{"formula": "ScHOSe", "sg": "P21/m", "xc": "evGW@r2SCAN", "calculated lowest direct bandgap [eV]": 4.341}
{"formula": "boron nitride", "sg": "Fmm2", "case": "+4.5% [100]/[010] shear strain", "xc": "DFT (r2SCAN)", "calculated lowest direct bandgap [eV]": 5.192, "expt.": "BN (hexagonal layered, P63/mmc): smallest direct gap 6.36 eV (film, 300 K, photocurrent excitation spectroscopy)"}
{"formula": "BaB₂SnO₆", "sg": "R3̄", "case": "-1.5% biaxial strain in (0001), no Poisson relaxation", "xc": "HISS+SOC", "calculated lowest direct bandgap [eV]": 7.328}
{"formula": "In₂GaP₂Sb", "sg": "I4̄m2", "case": "at 2 gigapascals", "xc": "LAK", "calculated lowest direct bandgap [eV]": 0.932}
{"formula": "SiGe", "sg": "P63mc", "case": "+1% biaxial strain in the (10-10) plane", "xc": "revTPSS", "calculated lowest direct bandgap [eV]": 0.653}
{"formula": "In3GaAsPSb2", "sg": "Cm", "case": "-1.5% biaxial strain in the (001) plane, other dimensions held", "xc": "mBJ", "calculated lowest direct bandgap [eV]": 0.255}
{"formula": "monoclinic SiAs", "sg": "C2/m", "case": "at 1.5 GPa", "xc": "DD-PBE0", "calculated lowest direct bandgap [eV]": 1.231, "expt.": "SiAs (C2/m) at ambient pressure: band gap 1.45 eV (powder, diffuse reflectance)"}
{"formula": "SrCaCdAsSb", "sg": "Cmc2₁", "case": "uniaxially strained by +2% along [100], zero transverse strain", "xc": "M11", "calculated lowest direct bandgap [eV]": 5.228}
{"formula": "zinc-blende BeS", "sg": "F-43m", "case": "at 4.5 GPa", "xc": "DFT-PBEsol", "calculated lowest direct bandgap [eV]": 5.549}
{"formula": "MgIn₂ZrN₄", "sg": "I4̄2m", "xc": "r2SCAN+D3(BJ)-ATM", "calculated lowest direct bandgap [eV]": 2.330}
{"formula": "CaGeIn₄O₈", "sg": "R3m", "xc": "hybrid DFT (HSE06)", "calculated lowest direct bandgap [eV]": 2.726}
{"formula": "Zr₂SnS₂Se₄", "sg": "P3m1", "xc": "r2SCAN+rVV10", "calculated lowest direct bandgap [eV]": 1.194}